Compound & Space group & System & experimental value & Functional & Remark & Result \\
\hline
(101) TiHf$_{2}$Si$_{2}$ surface & P4/mbm & 11.3 Å film & - & HSE06 & doubtful: it includes the strain energy of another functional's geometry & surface energy 2.5 J/m2 \\
PtSSe & P-3m1 & - & - & r²SCAN+D3(BJ) & - & density of states within about 0.4 eV of the Fermi level 0.112 states/eV per atom \\
(010) Rh$_{2}$Si surface & Pnma & 7.8 Å film & - & PBEsol & - & density of states within about 0.2 eV of the Fermi level 0.846 states/eV per atom \\
(11$\bar{2}$0) In$_{5}$NP$_{4}$ surface & R3m & 8.1 Å film & - & r²SCAN+D3(BJ)-ATM & - & surface energy 0.7 J/m2 \\
Mg3ZnO4 & Imm2 & - & - & r²SCAN-L & - & theoretical widest gap near the Fermi level 2.459 eV; theoretical gap between filled and empty levels 2.459 eV \\
(11$\bar{2}$0) Al$_{4}$CuNi$_{2}$ surface & R3m & 6.9 Å film & - & HSE06 & - & work function 4.2 eV \\
(010) V$_{2}$Sc$_{2}$O$_{7}$ surface & C2/m & 4.4 Å film & - & HISS & - & ionization energy 5.2 eV \\
VTiNb$_{2}$O$_{8}$ & Imm2 & oxygen-site nitrogen (N$_\text{O}$) (site 1 of 4), 1 in 24 & - & HSE06 & - & density of states within about 0.4 eV of the Fermi level 0.165 states/eV per atom; spin polarisation near the Fermi level 77.15 %; net spin moment of the cell 8 μB; largest spin moment on one atom 1.854 μB \\
Al$_{5}$GaAs$_{5}$Sb & P3m1 & neutral missing arsenic atom (VAs) (site 2 of 5), 48-atom cell & - & r²SCAN & - & mean outward shift of the defect site's first shell of neighbours -0.198 Å; largest shift of a host atom 0.553 Å \\
Ti2Rh6B & Fm-3m & neutral B-on-Rh antisite, 36-atom cell & - & PBEsol+DMFT & - & largest lasting moment of a d shell in the paramagnet 0.097 μB; largest instantaneous moment of a d shell 1.548 μB \\
Si$_{8}$C$_{7}$Ge & F$\bar{4}$3m & - & - & N12-SX & - & theoretical widest gap near the Fermi level 0.293 eV; theoretical gap between filled and empty levels 0.293 eV \\
InSc$_{2}$Y$_{3}$N$_{6}$ & C2/m & yttrium-site hafnium (HfY) (site 1 of 2), 1 in 9 & - & r²SCAN & - & substitution energy -0.6 eV \\
(100) IrHfCa surface & P4/nmm & 6.7 Å film & - & r²SCAN & - & surface energy 1.4 J/m2 \\
Ag2SrGeSi(100) surface & I4mm & slab thickness = 6.6 Å & - & PBEsol & - & surface energy 1.1 J/m2 \\
chalcopyrite GaCuS$_{2}$ & - & - & band gap = 2.4 eV (chalcopyrite) & HSE06 & - & theoretical widest gap near the Fermi level 2.182 eV; theoretical gap between filled and empty levels 2.182 eV \\
Ga$_{3}$AlN$_{3}$P & Pm & - & - & mBJ & - & mean electron effective mass 0.22 m_e \\
(010) Al$_{2}$GaB$_{2}$N$_{5}$ surface & Imm2 & 14.3 Å film & - & PBEsol & - & surface energy 2.9 J/m2 \\
LaNiSi2 & R-3m & (11-20) surface, 7.8 Å film & - & HSE06 & - & theoretical band gap 0.0 eV \\
B27-TiB & - & - & - & HSE03 & - & density of states within about 0.4 eV of the Fermi level 0.396 states/eV per atom \\
L12 Rh$_{3}$Ta & - & tantalum-site zirconium (ZrTa), 1 in 8 & - & r²SCAN & - & substitution energy -0.6 eV \\
TaLaO$_{4}$ & Cmc2$_{1}$ & tantalum-site cobalt (CoTa), 1 in 4 & - & PBEsol+SOC & - & net spin moment of the cell 1.996 μB; largest spin moment on one atom 1.195 μB; largest orbital moment on one atom, in size 0.042 μB \\
Al$_{3}$GaInP$_{5}$ & P1 & aluminum-site cadmium (CdAl) (site 2 of 3), 1 in 12 & - & r²SCAN & doubtful & substitution energy 2.0 eV \\
(101) TaMgN$_{2}$ surface & I4$_{1}$/amd & 7.7 Å film & - & r²SCAN+SOC & doubtful & work function 2.5 eV \\
HBiSe$_{2}$O$_{6}$ & Cc & - & - & HSEsol+SOC & - & theoretical smallest direct gap 4.263 eV; hole mass (harmonic mean over directions) 3.306 m_e \\